DFT results

[hybrid DFT (HSE06)] monoclinic As2Te3, Ag atom occupying a Te lattice site (site 3 of 3), sublattice concentration 1/18: calculated largest energy gap near the Fermi level = 0.265 eV, calculated energy separation between the highest filled and lowest empty states = 0.000 eV [measured: undoped As2Te3 (monoclinic, C2/m): band gap 1.0 eV (0 K)]
[DFT (r2SCAN)] orthorhombic Y-Rh-Pt compound YRhPt (space group Imma), neutral missing Y atom, 36-site supercell: mean radial displacement of the defect's first coordination shell (positive outward) = -0.077 Å, greatest distance moved by any host atom = 0.598 Å
[DFT (r2SCAN)] MgSc4C2S (space group P-6m2), neutral S vacancy, 32-atom cell, from the pure elements: defect formation energy = 4.6 eV
[SevenNet-l3i5 (machine-learned potential)] trigonal W2V2S5Te3 (space group P3m1), neutral missing Te atom (site 2 of 3), 36-atom supercell, referenced to the pure elements (remark: doubtful: it includes the strain energy of another functional's geometry): defect formation energy = 1.2 eV
[hybrid DFT (HSE06)] trigonal cadmium mercury zinc sulfide (Cd3HgZn2S6) (space group P3m1), Al atom occupying a Cd lattice site (site 1 of 3), sublattice concentration 1/12: calculated largest energy gap near the Fermi level = 1.451 eV, calculated energy separation between the highest filled and lowest empty states = 0.000 eV
[DFT (LDA)] chalcopyrite ZnSnAs2 (space group I-42d): enthalpy of formation = -0.1 eV/atom [measured: formation enthalpy -58.6 kJ/mol]
[HISS] W2S3Te, Se atom occupying a S lattice site (site 2 of 3) in a sheet, 4.17% Se-doped: calculated largest energy gap near the Fermi level = 2.215 eV, calculated energy separation between the highest filled and lowest empty states = 2.215 eV
[r2SCAN+SOC] (001) cubic Ta4InSe4S4 surface (space group F-43m), 15.6 Å slab: DOS near E_F (about ±0.2 eV) = 0.377 states/eV per atom
[r2SCAN+rVV10] monoclinic Mn-Fe-Ni compound MnFe2Ni5 (space group C2/m), Re atom occupying a Mn lattice site, sublattice concentration 1/4: DOS near E_F (about ±0.4 eV) = 0.668 states/eV per atom, spin polarization near the Fermi level = -40.59 %, net spin magnetisation per cell = 48.26 Bohr magnetons, highest spin moment of any atom = 3.763 Bohr magnetons
[hybrid DFT (HSE06)] monoclinic cadmium mercury telluride (Cd4HgTe5) (space group Cm), (010) face, 9.2 Å slab: calculated energy gap = 2.0 eV [measured: bulk Cd4HgTe5 (alloy, F-43m): band gap 1.05 eV (300 K, optical transmission)]
[DFT (r2SCAN)] rhombohedral titanium aluminum carbide (Ti2AlC) (space group R3m), (11-20) face, 9.1 Å slab: DOS near E_F (about ±0.2 eV) = 0.696 states/eV per atom
[SOGGA] hexagonal calcium nickel antimonide (Ca6NiSb2) (space group P-62m), Pb atom occupying a Sb lattice site, sublattice concentration 1/12 (remark: doubtful: it includes the strain energy of another functional's geometry): substitutional energy = 1.2 eV
[PBEsol+DMFT] cubic W-Fe-Al compound WFe4Al (space group F-43m): maximum PM-phase persistent d-shell moment = 0.886 Bohr magnetons, highest instantaneous on-site magnetic moment of the d electrons = 1.982 Bohr magnetons
[DFT (r2SCAN)] MgZn6Te7 (space group R3m), neutral Te interstitial, 42-atom cell: greatest distance moved by any host atom = 1.082 Å
[HISS+SOC] MgCdSeTe (space group R3m), (11-20) surface, 6.6 Å film (remark: doubtful: it includes the strain energy of another functional's geometry): surface energy per unit area = 0.4 J/m²
[DFT-PBEsol] monoclinic Hf3Zr3CN3 (space group Cm), neutral missing N atom (site 1 of 3), 30-site supercell: DOS near E_F (about ±0.4 eV) = 0.560 states/eV per atom
[DFT (r2SCAN)] orthorhombic Nb8AsP7 (space group Cmm2), neutral As on the P site (site 4 of 4), 32-site supercell: DOS near E_F (about ±0.4 eV) = 0.241 states/eV per atom
[DFT-PBEsol] monoclinic Ge4Sn2SeTe5 (space group Cm) (remark: doubtful: the cells may differ in a second way, such as a distortion that only some of them made, so their differences needn't come from the stated change): calculated energy gap = 0.3 eV
[DFT-PBEsol] (100) tetragonal Ti-Pd-Sn compound TiPd2Sn surface (space group I4/mmm), 8.5 Å slab: DOS near E_F (about ±0.2 eV) = 1.056 states/eV per atom
[hybrid DFT (HSE06)] rhombohedral titanium vanadium molybdenum carbide (Ti2VMoC4) (space group R3m), (11-20) face, 6.0 Å slab: calculated energy gap = 0.0 eV
[r2SCAN+D3(BJ)] tetragonal hafnium zirconium niobium nitride (HfZr3NbN5) (space group I4mm), (110) face, 6.8 Å slab: work function φ = 2.2 eV
[r2SCAN50] monoclinic potassium copper niobium selenide (KCu2NbSe4) (space group Pm): calculated largest energy gap near the Fermi level = 4.755 eV, calculated energy separation between the highest filled and lowest empty states = 4.755 eV
[BEEF-vdW] In3Ga6As8Te (space group Cm), close pair (remark: doubtful: it includes the strain energy of another functional's geometry): defect–defect interaction energy (negative if attractive) = 0.506 eV
[DFT-PBEsol] ScFe2SiC (space group Cmcm): compression modulus = 203 GPa
[LAK] HfCrRuAl (space group F-43m), neutral Ru vacancy, 32-atom cell, from the pure elements (remark: doubtful: it includes the strain energy of another functional's geometry): defect formation energy = 3.2 eV
[DFT-PBEsol] orthorhombic Mg2Mn2Te3Se (space group Fmm2) (remark: not the ground state): electron effective mass m* = 1.69 m0
[PET-OMat-S (machine-learned potential)] tetragonal Cu3Sc2AlSiSe8 (space group P-4): compression modulus = 46 GPa
[DFT-PBEsol] monoclinic La-Ru-Pt compound La7RuPt4 (space group Cm), neutral missing La atom (site 1 of 7), 36-atom supercell, referenced to the pure elements: defect formation energy = 2.3 eV
[vdW-DF-C09] trigonal Al2BP2As (space group P3m1), Se atom occupying a P lattice site (next to 1 B), sublattice concentration 1/18 (remark: doubtful: it includes the strain energy of another functional's geometry): substitutional energy = 0.7 eV
[HSEsol] orthorhombic uranium vanadium carbide (UVC2) (space group Pnma): calculated energy gap = 0.0 eV
[DFT (LDA)] orthorhombic Mg14Ge5O24 (space group Pbam), neutral missing Mg atom (site 6 of 6), 86-site supercell: net spin magnetisation per cell = 2 Bohr magnetons, highest spin moment of any atom = 0.361 Bohr magnetons
[r2SCAN+D4] tetragonal Mg-Ag-Cu compound Mg5Ag4Cu (space group P4/mmm), neutral missing Ag atom (8-fold site), 40-site supercell: DOS near E_F (about ±0.4 eV) = 0.278 states/eV per atom